Simulation summary

- Ba2PbSnH8 in P4mm: PET-MAD-S 1.6+D3(BJ) (machine-learned potential) formation enthalpy -0.18 eV atom⁻¹
- InAg in C2/m, -3.6% biaxial strain in the (001) plane, other dimensions held: DFT (r2SCAN) density of states within about 0.2 eV of the Fermi energy 0.285 states/eV per atom, ⟨v$_{F}$⟩ 12.86 10⁵ m/s, strain energy 28.04 meV atom⁻¹, average of the two in-plane principal stresses (tension taken as positive) -6.569 GPa
- PtTaAs$_{2}$I$_{2}$ in Pm: PBE+D3(BJ) density of states within about 0.2 eV of the Fermi energy 0.405 states/eV per atom
- In$_{2}$NP in P3m1, +1.6% biaxial strain in the (10-10) plane: DFT-LDA atomic volume 20.1 A^3/atom
- Ni$_{2}$Fe$_{3}$ in C2/m, +2.4% biaxial strain in the (100) plane: CHGNet 0.3.0 (machine-learned potential) atomic volume 11.7 A^3/atom
- Ga5Al3Se8 in P3m1, +1% biaxial strain in the (0001) plane: PET-OMat-S+D3(BJ) (machine-learned potential) strain energy 1.687 meV atom⁻¹, average of the two in-plane principal stresses (tension taken as positive) 1.084 GPa
- ZrSSe, two-dimensional crystal: WC (remark: doubtful) IP 5.68 eV
- Ag in Im-3m: AM05 density of states within about 0.2 eV of the Fermi energy 0.291 states/eV per atom, ⟨v$_{F}$⟩ 13.56 10⁵ m/s
- AlInSe$_{3}$ in R$\bar{3}$: WC atomic volume 23.4 A^3/atom
- IrCu in P-6m2: SCAN atomic volume 12.7 A^3/atom
- tetragonal rutile vanadium(IV) oxide: DFT (r2SCAN) (remark: doubtful: it includes the strain energy of another functional's geometry) formation enthalpy -2.64 eV atom⁻¹ [expt.: formation enthalpy -713 kJ/mol (tetragonal)]
- Ge2CO2, sheet: PET-MAD-S 1.6 (machine-learned potential) (remark: without LO-TO splitting) ω$_{max}$(Γ) 840 1/cm
- AuSbSn$_{2}$O$_{6}$ in Pmm2: WC (remark: doubtful: it includes the strain energy of another functional's geometry) formation enthalpy -0.99 eV atom⁻¹
- GaInAsSb in I$\bar{4}$m2: PBE0 (remark: doubtful: it includes the strain energy of another functional's geometry) energy relative to the ordered Pmm2 structure -0.206 meV atom⁻¹
- 2H-stannic sulfide: PBEsol+D3 CBM effective mass 0.35 m_0
- diamond (carbon): DFT (PBEsol) atomic volume 5.6 A^3/atom [expt.: volume 5.67 Å³/atom (diffraction)]
- Al$_{2}$InCo$_{6}$Fe$_{3}$ in Immm, -3.6% biaxial strain in the (001) plane: RPBE density of states within about 0.4 eV of the Fermi energy 0.419 states/eV per atom, spin polarization near the Fermi level -0.68 %, maximum atom-resolved spin moment 2.780 μ_B
- fluorite-type cobalt disilicide: DFT (r2SCAN) (remark: without LO-TO splitting) ω$_{max}$(Γ) 348 1/cm
- ZnMg$_{2}$O$_{3}$ in P$\bar{3}$m1, +1.5% biaxial strain in the (0001) plane: HSE06@PBE calculated lowest direct bandgap 4.956 eV
- Ge2S2TeSe, sheet, +0.8% biaxial strain in its plane: DFT-LDA average nearest-neighbour interatomic distance 2.457 Å, out-of-plane distance between the outermost atoms 3.261 Å, minimum first-shell coordination distance d$_{min}$ of Ge 2.356 Å, longest Ge bond length in the first coordination shell 2.721 Å
- TiZrN$_{2}$ in P4/mmm: DFT (PBEsol) atomic volume 10.7 A^3/atom
- tantalum dioxide bromide (TaO$_{2}$Br) in P4/mmm: DFT (PBE) calculated lowest direct bandgap 2.014 eV
- Pb$_{6}$S$_{3}$SeTe$_{2}$ in P2/m, -1.5% biaxial strain in the (001) plane: DFT (PBE) longest S bond length in the first coordination shell 3.116 Å, strain along the (001) plane normal 1.532 %
- Ru$_{6}$NbTa in P4/mmm, +0.8% biaxial strain in the (001) plane: DFT (PBE) calculated band gap 0.00 eV